Calculated properties

With rMS-RPBEl, we obtain for HgHfPd (P4/nmm) (remark: doubtful: it includes the strain energy of another functional's geometry) an E_f of -0.41 eV atom⁻¹.
Calculations on CdO16W4Zn3 (P2) with r²SCAN yield a static k value of 17.6.
With r²SCAN, we obtain for ZnIn2Se4 (P-42m) a lowest ω_opt(Γ) (< 0 if imaginary) of 55.69 1/cm.
Calculations on Cr2PtAu5 (I4/mmm) with rVV10 yield a net magnetic moment μ of 1.10 Bohr magnetons per atom.
Calculations on CdZn2S2Te (Imm2) with r²SCAN yield a hole eff. mass (directional harmonic avg.) of 0.533 m₀.
In experiments on SrTiO3 (cubic perovskite, Pm-3m), the highest zone-centre phonon is 546 cm⁻¹ (earlier experimental reports). With GGA-PBEsol, we obtain for SrTiO3 (R3c) (remark: without LO-TO splitting) a highest phonon wavenumber at q = 0 (without LO–TO splitting) of 823 1/cm.
Calculations on Ag3AuSn2 (P-3m1) with MS0 yield a DOS near EF (about ±0.2 eV) of 0.332 states/eV per atom.
Calculations on Al5Ir (Pmmm) with PET-OMat-S (machine-learned potential) (remark: without LO-TO splitting) yield a highest phonon wavenumber at q = 0 (without LO–TO splitting) of 396 1/cm.